DFT results

LiMn2(PO4)(P2O7) (C2) | r2SCAN meta-GGA | E_form -2.31 eV atom⁻¹
Lu₂Te₃ (Fddd) | r2SCAN meta-GGA | r2SCAN phonon thermal conductivity in the a direction at 300 K from Boltzmann transport theory 2.20 W m-1 K-1 | lattice thermal conductivity along the b axis at 300 K (BTE, r2SCAN) 2.52 W m-1 K-1 | c-axis κ_lat at 300 K from first-principles Boltzmann transport (r²SCAN) 2.26 W m-1 K-1 | thermal-conductivity-weighted median phonon mean free path at 300 K from r2SCAN BTE calculations 77.9 nm | average lattice thermal conductivity κL at 300 K without isotope scattering (Boltzmann transport equation, r2SCAN) 2.34 W m-1 K-1 | r2SCAN BTE 4ph share of heat-carrying phonon scattering at T = 300 K 5.4 %
MgPtF₆ (Fm-3m) | a fit to the RPA's screening (on r2SCAN's bands) | inverse screening length 1.35 Å⁻¹
βII-Li₂FeSiO₄ | r2SCAN meta-GGA | shear modulus μ 48 GPa | tensile modulus 123 GPa
K₂Zn₆O₇ (Pnnm) | r2SCAN meta-GGA | ρ 4.96 g cm⁻³ | cohesive energy Ec 3.63 eV atom⁻¹
Ca₃Zn₈Al₃ (Immm) | r2SCAN meta-GGA | B0 65 GPa
La₃BiTe₂ (P-3m1) | r2SCAN, for the best-conducting or the mean polarisation (remark: above a zero of ε1 at 1.28 eV that is too damped to count) | energy of the first plasmon for the polarisation of highest conductivity or averaged over polarisations 10.32 eV
Zn₂Sn₂SbP₃ (C2) | G₀W₀@r2SCAN (with r2SCAN's spin-orbit coupling added) | calculated lowest direct energy gap at the G0W0 level including spin–orbit interaction 1.01 eV | calculated direct QP gap minus fundamental QP gap (G_0W_0, SOC included) 0.00 eV
CuAu-I ordered InGaAs2 (P-4m2) | r2SCAN meta-GGA | B0 64 GPa
Tm₆MnSn₂S₁₄ (P3), temperature: 300 | Boltzmann equation in the hybrid HSE06 | phonon ⟨Γ/ω⟩ at 300 K (HSE06, BTE) 2.66 % | HSE06 BTE fraction of phonon thermal conductivity arising from intermode tunneling at 300 K 22.55 %
α-WB (I41/amd) | DFT (PBEsol) | calculated Eg 0.00 eV [experiment: band gap = 0 eV (a metal, no gap)]
(20-25)-oriented La₂Pt₃Ge surface (R-3m) | r2SCAN meta-GGA | work function φ 3.00 eV